Computed values

With PET-OMat-S (machine-learned potential), we obtain for neutral antisite scandium on the yttrium sublattice (site 1 of 2) in Y3Sc5N8 (Pmm2) (32-atom host supercell, chemical potentials taken from the elemental phases) a formation energy E_f of -0.46 eV.
With LDA, we obtain for a sheet of TiSSe a work function Φ of 5.70 eV.
With LDA, we obtain for an arsenic-for-silicon substitution (site 1 of 6) in BaLaAuSi3 (Amm2) (1 out of 12) a ΔE_sub of -0.68 eV.
Calculations on Y2PtZn (P4/mmm) with r²SCAN yield a volume of 21.9 Å^3/atom.
Calculations on Ba2ZrSnO6 (Fm-3m) with PBEsol yield a ρ_calc of 6.726 g/cm^3, an average nearest-neighbor distance ⟨dNN⟩ of 2.246 Å, a length of lattice vector a of 8.307 Å, an average distance from Zr to its 6 nearest neighbors of 2.082 Å and an average distance from Sn to its 6 nearest neighbors of 2.071 Å.
Calculations on ZrWN2 (P-6m2) with PBEsol yield an electronic density of states near the Fermi level (within about 0.4 eV) of 0.378 states/eV per atom.
With MACE-MPA-0 (machine-learned potential), we obtain for a silicon-for-aluminum substitution in Al2Cu (P-3m1) (1 out of 18) a ΔE_sub of 0.38 eV.
With PET-OMAD-S (machine-learned potential), we obtain for CdSnPAs (R3m) a bulk modulus B0 of 56 GPa.
Calculations on the ordered AlP0.6Sb0.4(100) surface (I-4m2) (6.1 Å thick film) with PBE yield a work function Φ of 5.10 eV.
With PBE+D3(BJ), we obtain for LiMg (Amm2) (under -1.5% of biaxial strain in the (10-10) plane) an electronic density of states near the Fermi level (within about 0.4 eV) of 0.452 states/eV per atom.
With PBEsol, we obtain for P substituting for S in a sheet of HfSSe (8.33% P) a total magnetic moment per cell of 1 μ_B and a largest local magnetic moment (spin contribution) of 0.062 μ_B.
Experiment gives bulk AlP (F-43m) a band gap of 2.45 eV (300 K, indirect). Calculations on the wurtzite aluminum monophosphide(10-10) surface (P6_3mc) (6.7 Å thick film) with r2SCAN+D4 yield a calculated band gap of 2.16 eV.
With PBEsol, we obtain for the BaPbSO6(110) surface (F-43m) (5.9 Å thick film) (remark: doubtful: the cells may differ in a second way, such as a distortion that only some of them made, so their differences needn't come from the stated change) an E_surf of 0.26 J/m^2.
Calculations on a potassium-for-sodium substitution (site 3 of 3) in ordered NaCl0.8Br0.2 (C2/m) (1 out of 15) with PBEsol (remark: doubtful: it relaxed to a cell whose proportions differ from the given one's by over 8%) yield a ΔE_sub of -0.12 eV.
Calculations on Ba2SrTi3O9 (P-3m1) with PBE yield an electron band mass of 0.60 mₑ.
Calculations on Pb substituting for Al (next to 10 Al and 2 Mo) in MoAl5 (C2/c) (1 in 30) with r²SCAN yield an electronic density of states near the Fermi level (within about 0.4 eV) of 0.272 states/eV per atom.
Calculations on the ordered Zr0.5Ti0.5N(010) surface (Pmmn) (4.4 Å thick film) with PBEsol yield an E_surf of 1.54 J/m^2.
Calculations on MnCuCdAl (P4mm) with MACE-MPA-0 (machine-learned potential) (remark: without LO-TO splitting) yield a highest-frequency Γ mode without LO–TO splitting of 270 cm⁻¹.
With PET-OMat-S+D3(BJ) (machine-learned potential), we obtain for neutral antisite tin on the copper sublattice in CuInSn2P4 (I-4) (32-atom host supercell, chemical potentials taken from the elemental phases) a formation energy E_f of 2.02 eV.
Calculations on the Cd2HgSeTe2(11-20) surface (P3m1) (4.5 Å thick film) with HSEsol yield an E_vac − E_VBM of 5.86 eV.
With PBE+D3(BJ), we obtain for a two-dimensional crystal of PbCdTe2 (R3m) (number of layers: 1) a formation energy from the elements of -0.04 eV per atom.
When bulk ZnSnSb2 (chalcopyrite, I-42d) is measured, the band gap is 0.4 eV (298 K). Calculations on the chalcopyrite-type zinc tin antimonide(110) surface (4.4 Å thick film) with HSEsol yield a calculated band gap of 0.97 eV.
Calculations on Hg substituting for Y in YAlN2 (R-3m) (1 in 7) with PBE0 (remark: doubtful) yield a total magnetic moment per cell of 0.247 μ_B and a largest local magnetic moment (spin contribution) of 0.020 μ_B.
Calculations on an arsenic-for-sulfur substitution (next to 3 Sn) in ZrSnS2Se2 (P3m1) (1 out of 8) with PBE+D3(BJ) yield a ΔE_sub of 1.83 eV.
In experiments on GaP0.25As0.75 (alloy, F-43m), the band gap is 1.72 eV (film, photoluminescence). With PBE, we obtain for ordered GaP0.25As0.75 (R3m) a calculated maximum gap around the Fermi energy of 0.902 eV and a calculated ε(lowest unoccupied) − ε(highest occupied) of 0.902 eV.
With PBEsol+D3(BJ), we obtain for ordered Mg0.75Zn0.25O (Pmmm) (remark: doubtful: it includes the strain energy of another functional's geometry) a formation energy from the elements of -2.52 eV per atom.
Calculations on ordered Mg0.5Cd0.25Zn0.25O (P3m1) with MACE-MPA-0+D3(BJ) (machine-learned potential) yield a frequency of the lowest Γ-point optical mode (negative values denote imaginary frequencies) of 52.09 cm⁻¹.
Calculations on a neutral Cd vacancy in CdO (F-43m) (32-atom cell, O-rich) with PBE yield a formation energy E_f of 2.85 eV.
Calculations on MgZn4S2O3 (Cm) with LDA (remark: doubtful: it includes the strain energy of another functional's geometry) yield an enthalpy of mixing ΔH_mix from the Imm2 end members MgZn4O5 and MgZn4S5 of 45.58 meV/atom.
When bulk MgSiN2 (wurtzite-type superstructure, orthorhombic, Pna21) is measured, the band gap is 5.6 eV (powder, X-ray absorption and emission spectroscopy). With PBE, we obtain for the (11-20) facet of MgSiN2 (magnesium silicon nitride) (P3m1) (7.8 Å thick film) a calculated band gap of 1.66 eV.
Calculations on ZnCd3Te4 (P-43m) with B3LYP (remark: doubtful: it includes the strain energy of another functional's geometry) yield an enthalpy of mixing ΔH_mix from the F-43m end members CdTe and ZnTe of 7.092 meV/atom.
With SevenNet-0 (machine-learned potential), we obtain for Cd3MgZn2S4Se2 (P3m1) a volume of 24.9 Å^3/atom.